| crystal | space group | system | method | remark | result | experiment |
|---|---|---|---|---|---|---|
| In₃AuPd | P2/c, No. 13 | 2/2 superlattice | PET-OMat-S (machine-learned potential) | - | GH 17.27 GPa; Young's modulus (Voigt–Reuss–Hill average) 47.68 GPa; Poisson's ratio (Hill) 0.380; polycrystalline longitudinal sound velocity 3.028 km/s; vt (polycrystal) 1.330 km/s; Debye temperature from elastic constants 159.5 K | - |
| Zr2Ta2FeCo | P422 | 2 + 2 superlattice | MACE-MPA-0 (machine-learned potential) | - | GH 43.65 GPa; Young's modulus (Voigt–Reuss–Hill average) 120.1 GPa; Poisson's ratio (Hill) 0.375; polycrystalline longitudinal sound velocity 4.515 km/s; vt (polycrystal) 2.018 km/s; Debye temperature from elastic constants 263.5 K | - |
| Ti2W4MnCo | P21/m | 2 + 2 superlattice | MACE-MPA-0 (machine-learned potential) | - | GH 72.92 GPa; Young's modulus (Voigt–Reuss–Hill average) 197.9 GPa; Poisson's ratio (Hill) 0.357; polycrystalline longitudinal sound velocity 4.991 km/s; vt (polycrystal) 2.352 km/s; Debye temperature from elastic constants 320.4 K | - |
| AgCuCo₂W₂Ti₂ | Pm, No. 6 | 1/1 superlattice | EAM (force field) | doubtful: it relaxed to a cell whose proportions differ from the given one's by over 8% | GH 50.69 GPa; Young's modulus (Voigt–Reuss–Hill average) 137.1 GPa; highest Gamma-point phonon wavenumber of the calculated cell 308.5 cm-1; Poisson's ratio (Hill) 0.352; polycrystalline longitudinal sound velocity 4.636 km/s; vt (polycrystal) 2.216 km/s | - |
| wurtzite ZnO | P63mc | - | r2SCAN meta-GGA | - | GH 42.00 GPa; Young's modulus (Voigt–Reuss–Hill average) 115.2 GPa; elastic stiffness coefficient c11 209.9 GPa; elastic stiffness coefficient c12 128.8 GPa; elastic stiffness coefficient c13 113.2 GPa; elastic stiffness coefficient c33 221.0 GPa | shear modulus 44.2 GPa (zincite, polycrystal, 298 K, 99% dense, ultrasonic interferometry), Young's modulus 126 GPa (wurtzite, Voigt average from measured single-crystal stiffnesses), C11 209.7 GPa (single crystal), C12 118 GPa (wurtzite, single crystal), C13 104 GPa (zincite, single crystal, 298 K), C33 210.9 GPa (single crystal) |
| Cr₄AsP | P4/nmm, No. 129 | 2/2 superlattice | DFT (PBEsol) | not the ground state | GH 42.27 GPa; Young's modulus (Voigt–Reuss–Hill average) 116.6 GPa; Poisson's ratio (Hill) 0.380; polycrystalline longitudinal sound velocity 5.895 km/s; vt (polycrystal) 2.595 km/s; Debye temperature from elastic constants 363.3 K | - |
| BaAuGa | Pnma | - | PET-MAD-S 1.6 (machine-learned potential) | - | GH 14.89 GPa; Young's modulus (Voigt–Reuss–Hill average) 40.16 GPa; highest Gamma-point phonon wavenumber of the calculated cell 140.1 cm-1; Poisson's ratio (Hill) 0.349; polycrystalline longitudinal sound velocity 2.720 km/s; vt (polycrystal) 1.312 km/s | - |
| MoTeSeF | P2/m, No. 10 | 1/1 superlattice | PET-MAD-S 1.6 (machine-learned potential) | - | GH 33.98 GPa; Young's modulus (Voigt–Reuss–Hill average) 90.62 GPa; Poisson's ratio (Hill) 0.334; polycrystalline longitudinal sound velocity 4.311 km/s; vt (polycrystal) 2.154 km/s; Debye temperature from elastic constants 273.4 K | - |
| V5Ru | Cmmm | - | PET-MAD-S 1.6 (machine-learned potential) | - | GH 57.50 GPa; Young's modulus (Voigt–Reuss–Hill average) 153.8 GPa; Poisson's ratio (Hill) 0.337; polycrystalline longitudinal sound velocity 5.608 km/s; vt (polycrystal) 2.779 km/s; Debye temperature from elastic constants 392.7 K | - |
| 2H-SiC | P63mc | - | GFN1-xTB (tight binding) | - | GH 132.9 GPa; Young's modulus (Voigt–Reuss–Hill average) 327.2 GPa; elastic stiffness coefficient c11 396.6 GPa; elastic stiffness coefficient c12 121.8 GPa; elastic stiffness coefficient c13 80.01 GPa; elastic stiffness coefficient c33 469.4 GPa | SiC (alpha, P63mc): shear modulus 178 GPa (ceramic, 298 K, sintered, >98 wt% SiC, bulk density 3.14-3.18 g/cm3); SiC (α, P63mc): Young's modulus 450 GPa (pressureless-sintered dense commercial ceramic) |
| Ni₂MnHfLu | Pmmn, No. 59 | 2/2 superlattice | PET-OMat-S (machine-learned potential) | - | GH 35.17 GPa; Young's modulus (Voigt–Reuss–Hill average) 94.61 GPa; Poisson's ratio (Hill) 0.345; polycrystalline longitudinal sound velocity 3.728 km/s; vt (polycrystal) 1.814 km/s; Debye temperature from elastic constants 239.1 K | - |
| GaRhMo₃V₃ | R3, No. 146 | 1/1 superlattice | PET-OMat-S (machine-learned potential) | - | GH 89.27 GPa; Young's modulus (Voigt–Reuss–Hill average) 234.3 GPa; highest Gamma-point phonon wavenumber of the calculated cell 283.3 cm-1; Poisson's ratio (Hill) 0.312; polycrystalline longitudinal sound velocity 6.105 km/s; vt (polycrystal) 3.190 km/s | - |
| GaIrSi | P2/c, No. 13 | 2/2 superlattice | PET-OMAD-S (machine-learned potential) | - | GH 54.69 GPa; Young's modulus (Voigt–Reuss–Hill average) 146.9 GPa; Poisson's ratio (Hill) 0.343; polycrystalline longitudinal sound velocity 4.665 km/s; vt (polycrystal) 2.279 km/s; Debye temperature from elastic constants 307.4 K | - |
| Al₃Ta₄Si₃ | P2/m, No. 10 | 1/1 superlattice | PET-OMat-S (machine-learned potential) | - | GH 81.86 GPa; Young's modulus (Voigt–Reuss–Hill average) 208.6 GPa; Poisson's ratio (Hill) 0.274; polycrystalline longitudinal sound velocity 5.301 km/s; vt (polycrystal) 2.957 km/s; Debye temperature from elastic constants 390.9 K | - |
| AlGaN2 | P3m1 | 2 + 2 superlattice | PET-MAD-S 1.6 (machine-learned potential) | - | GH 117.5 GPa; Young's modulus (Voigt–Reuss–Hill average) 292.9 GPa; Poisson's ratio (Hill) 0.247; calculated Vickers hardness (empirical relation) 17.74 GPa; polycrystalline longitudinal sound velocity 8.577 km/s; vt (polycrystal) 4.973 km/s | - |
| Bi2Se2ICl | P3m1 | 2 + 2 superlattice | r2SCAN+D3(BJ) | - | GH 12.28 GPa; Young's modulus (Voigt–Reuss–Hill average) 31.27 GPa; Poisson's ratio (Hill) 0.273 | - |
| CuZr₂AsP | P3m1, No. 156 | 2/2 superlattice | PET-MAD-S 1.6 (machine-learned potential) | - | GH 64.04 GPa; Young's modulus (Voigt–Reuss–Hill average) 166.1 GPa; highest Gamma-point phonon wavenumber of the calculated cell 370.6 cm-1; Poisson's ratio (Hill) 0.296; polycrystalline longitudinal sound velocity 5.722 km/s; vt (polycrystal) 3.078 km/s | - |
| Co₂Ti₄ScY | P-1, No. 2 | 2/2 superlattice | MACE-MPA-0 (machine-learned potential) | - | GH 30.79 GPa; Young's modulus (Voigt–Reuss–Hill average) 82.28 GPa; Poisson's ratio (Hill) 0.336; polycrystalline longitudinal sound velocity 4.885 km/s; vt (polycrystal) 2.427 km/s; Debye temperature from elastic constants 311.7 K | - |
| ZnHgS₂ | Cm, No. 8 | - | PET-MAD-S 1.6 (machine-learned potential) | - | GH 21.52 GPa; Young's modulus (Voigt–Reuss–Hill average) 58.04 GPa; Poisson's ratio (Hill) 0.348; polycrystalline longitudinal sound velocity 3.902 km/s; vt (polycrystal) 1.883 km/s; Debye temperature from elastic constants 223.0 K | - |
| ZrCo₂SiGe | Cmmm, No. 65 | 1/1 superlattice | MACE-MPA-0 (machine-learned potential) | - | GH 88.82 GPa; Young's modulus (Voigt–Reuss–Hill average) 230.0 GPa; Poisson's ratio (Hill) 0.295; polycrystalline longitudinal sound velocity 6.469 km/s; vt (polycrystal) 3.490 km/s; Debye temperature from elastic constants 480.0 K | - |
| ZnMnSr₂O₂S₂ | P3m1, No. 156 | - | PET-OMat-S (machine-learned potential) | - | GH 27.47 GPa; Young's modulus (Voigt–Reuss–Hill average) 71.49 GPa; elastic stiffness coefficient c11 99.85 GPa; elastic stiffness coefficient c12 44.45 GPa; elastic stiffness coefficient c13 42.84 GPa; elastic stiffness coefficient c33 82.62 GPa | - |
| ZnAuLa₂Ge₂ | P-6m2, No. 187 | - | PET-MAD-S 1.6 (machine-learned potential) | - | GH 40.37 GPa; Young's modulus (Voigt–Reuss–Hill average) 101.5 GPa; elastic stiffness coefficient c11 140.3 GPa; elastic stiffness coefficient c12 52.07 GPa; elastic stiffness coefficient c13 40.44 GPa; elastic stiffness coefficient c33 94.52 GPa | - |
| La2Cu2Zn4SiGe | Pmm2 | 1 + 1 superlattice | PET-OMat-S (machine-learned potential) | - | GH 39.97 GPa; Young's modulus (Voigt–Reuss–Hill average) 103.0 GPa; Poisson's ratio (Hill) 0.288; polycrystalline longitudinal sound velocity 4.450 km/s; vt (polycrystal) 2.427 km/s; Debye temperature from elastic constants 303.2 K | - |
| HfTiCu3 | P21/m | 2 + 2 superlattice | SevenNet-0 (machine-learned potential) | - | GH 26.12 GPa; Young's modulus (Voigt–Reuss–Hill average) 73.59 GPa; Poisson's ratio (Hill) 0.409; polycrystalline longitudinal sound velocity 4.272 km/s; vt (polycrystal) 1.678 km/s; Debye temperature from elastic constants 229.9 K | - |
| zinc-blende ZnSe | F-43m, No. 216 | - | Stillinger-Weber (force field) | - | GH 26.91 GPa; Young's modulus (Voigt–Reuss–Hill average) 70.61 GPa; elastic stiffness coefficient c11 92.64 GPa; elastic stiffness coefficient c12 47.45 GPa; elastic stiffness coefficient c44 30.25 GPa; Poisson's ratio (Hill) 0.312 | shear modulus 29.1 GPa, Young's modulus 67.2 GPa (polycrystal, 298 K, chemical vapour deposited), C11 81 GPa (298 K), C12 48.8 GPa (298 K), C44 40.6 GPa (295 K, ultrasonic pulse echo), Poisson's ratio 0.28 (sphalerite, CVD material) |
| TiZrLa₂SiGe | P222, No. 16 | 2/2 superlattice | MACE-MPA-0 (machine-learned potential) | - | GH 26.18 GPa; Young's modulus (Voigt–Reuss–Hill average) 67.90 GPa; Poisson's ratio (Hill) 0.297; polycrystalline longitudinal sound velocity 3.872 km/s; vt (polycrystal) 2.081 km/s; Debye temperature from elastic constants 240.8 K | - |
| U₂SbAsSe₂ | P-4m2, No. 115 | 1/1 superlattice | SevenNet-0 (machine-learned potential) | - | GH 30.52 GPa; Young's modulus (Voigt–Reuss–Hill average) 80.90 GPa; highest Gamma-point phonon wavenumber of the calculated cell 154.6 cm-1; Poisson's ratio (Hill) 0.325; polycrystalline longitudinal sound velocity 3.460 km/s; vt (polycrystal) 1.761 km/s | - |
| GaAlSSe₂ | Pmm2, No. 25 | 2/2 superlattice | PET-OMat-S (machine-learned potential) | - | GH 18.69 GPa; Young's modulus (Voigt–Reuss–Hill average) 45.53 GPa; Poisson's ratio (Hill) 0.218; polycrystalline longitudinal sound velocity 3.936 km/s; vt (polycrystal) 2.364 km/s; Debye temperature from elastic constants 254.9 K | - |
| NbTaMg₂Ca₂N₆ | P1, No. 1 | 2/2 superlattice | PET-MAD-S 1.6 (machine-learned potential) | - | GH 58.99 GPa; Young's modulus (Voigt–Reuss–Hill average) 153.8 GPa; Poisson's ratio (Hill) 0.303; polycrystalline longitudinal sound velocity 6.592 km/s; vt (polycrystal) 3.501 km/s; Debye temperature from elastic constants 483.4 K | - |
| Ir₅WTi₃Ta₃ | Cmm2, No. 35 | 1/1 superlattice | SevenNet-0 (machine-learned potential) | doubtful: it relaxed to a cell whose proportions differ from the given one's by over 8% | GH 38.92 GPa; Young's modulus (Voigt–Reuss–Hill average) 110.2 GPa; highest Gamma-point phonon wavenumber of the calculated cell 195.4 cm-1; Poisson's ratio (Hill) 0.415; polycrystalline longitudinal sound velocity 4.113 km/s; vt (polycrystal) 1.564 km/s | - |
| Sc2Zr3Ti3P4 | Pmm2 | 1 + 1 superlattice | PET-OMAD-S (machine-learned potential) | - | GH 67.98 GPa; Young's modulus (Voigt–Reuss–Hill average) 173.5 GPa; Poisson's ratio (Hill) 0.276; polycrystalline longitudinal sound velocity 6.469 km/s; vt (polycrystal) 3.598 km/s; Debye temperature from elastic constants 467.4 K | - |
| FeCoZnSi | Pmma | 2 + 2 superlattice | PET-OMat-S (machine-learned potential) | - | GH 89.41 GPa; Young's modulus (Voigt–Reuss–Hill average) 229.2 GPa; Poisson's ratio (Hill) 0.281; polycrystalline longitudinal sound velocity 6.197 km/s; vt (polycrystal) 3.417 km/s; Debye temperature from elastic constants 505.4 K | - |